First-principles data

| compound | symmetry | case | functional | remark | result | experimental value |
|---|---|---|---|---|---|---|
| HfO₂ | P4₂/nmc | +3% shear deformation between [100] and [001] | PET-OMAD-S (machine-learned potential) | - | energy relative to the unstrained cell 0.828 meV/atom; shear stress 0.795 GPa | - |
| B2 CoFe | Pm-3m | -3.6% biaxial strain in the (001) plane | MEAM (force field) | - | energy relative to the unstrained cell 11.21 meV/atom; mean in-plane stress, positive in tension -3.496 GPa | - |
| CSn | P6₃mc | -3% [1-100] uniaxial strain | HSE03 | - | calculated smallest direct gap 1.505 eV | - |
| ilmenite CdSnO3 | R-3 | +1.6% uniaxial strain along [0001] | DFT (PBEsol) | - | mean transverse strain -0.379 % | - |
| SSiZn₃ | P3m1 | - | MACE-MPA-0 (machine-learned potential) | - | formation energy -0.09 eV per atom | - |
| GaN₈Sc₄Y₃ | Pmmm | -2% [100] uniaxial strain | r2SCAN meta-GGA | - | volume 12.3 Å³ per atom | - |
| AlBiLaO₆Sc | P4/n | - | r2SCAN meta-GGA | doubtful: it includes the strain energy of another functional's geometry | energy relative to the I-4 order 4.968 meV/atom | - |
| MoTe₄Zr | - | free-standing 2D crystal | r2SCAN meta-GGA | - | work function 4.90 eV | - |
| InAlP2 | P-4m2 | +1% uniaxial strain along [001] | GFN1-xTB (tight binding) | - | volume 23.8 Å³ per atom | - |
| hcp Ru | - | -3% (10-10) biaxial strain | DFT (PBE) | without LO-TO splitting | highest zone-center phonon frequency 301 cm⁻¹ | - |
| ordered PtGe₀.₅Si₀.₅ | P2₁/m | - | DFT (PBE) | - | formation energy -0.55 eV per atom | - |
| B2 RuV | Pm-3m | (001)-plane biaxial strain: +2%, cell clamped out of plane | SevenNet-l3i5 (machine-learned potential) | - | energy relative to the unstrained cell 17.35 meV/atom; mean in-plane stress, positive in tension 9.678 GPa | - |
| Al₈BaZr | C2/m | - | DFT (PBEsol) | - | formation energy -0.14 eV per atom | - |
| As₂Ge₂Te₅ | P-3m1 | ε = +1.5% along [11-20], all other strain components zero | rev-vdW-DF2 | - | mean distance to the nearest neighbour 2.915 Å; shortest distance from Ge to its first shell of neighbours 2.958 Å; longest distance from Ge to its first shell of neighbours 3.001 Å | - |
| FFeO₃Sr₂ | P4/nmm | -0.5% (001) biaxial strain | r2SCAN meta-GGA | doubtful | density of states within about 0.4 eV of the Fermi level 0.127 states/eV per atom; spin polarisation near the Fermi level -47.92 % | - |
| NbRh | Pmma | - | r2SCAN meta-GGA | - | lattice constant a 4.583 Å; lattice constant b 2.811 Å; lattice constant c 4.885 Å; density 10.33 g/cm³; mean distance to the nearest neighbour 2.742 Å; shortest distance from Nb to its first shell of neighbours 2.742 Å | a = 4.51, b = 2.813, c = 4.808 Å (diffraction, on the paper's own axes) |
| ordered Zr₀.₅Ti₀.₅O₂ | Cmmm | (001)-plane biaxial strain: +3.6%, cell clamped out of plane | DFT-LDA | - | mean in-plane stress, positive in tension 14.47 GPa | - |
| monoclinic O₂Zr | P2₁/c | 16 GPa | DFT (PBEsol) | - | lattice constant a 4.928 Å; lattice constant b 5.202 Å; lattice constant c 4.935 Å; density 6.505 g/cm³; mean distance to the nearest neighbour 2.030 Å; shortest distance from O to its first shell of neighbours 2.004 Å | O2Zr (baddeleyite, P21/c) at ambient pressure: density 5.73 g/cm³ (single crystal, approximate, natural mineral); O2Zr (monoclinic (baddeleyite), P21/c): a = 5.145, b = 5.208 Å (on the paper's own axes) |
| Pt₂S₄SeSn₂Te₃ | - | free-standing 2D crystal | r2SCAN meta-GGA | doubtful: the k-points may have missed a band edge, or a crossing of bands | electron affinity 4.74 eV | - |
| CdGePSb | R3m | - | r2SCAN meta-GGA | - | formation energy 0.18 eV per atom | - |
| Sc3AlO6 | R3 | - | DFT (PBE) | doubtful | hole mass (harmonic mean over directions) 1.361 m_e | - |
| GaIn₃S₂Se₂ | P3m1 | - | PET-MAD-S 1.6+D3(BJ) (machine-learned potential) | - | elastic constant C44 10.10 GPa | - |
| HgMg₂O₄Sn | R3m | - | DFT-LDA | doubtful: it includes the strain energy of another functional's geometry | formation energy -1.89 eV per atom | - |
| Na2ZnTe2 | P21/c | - | DFT-LDA | - | hole mass (harmonic mean over directions) 0.414 m_e | - |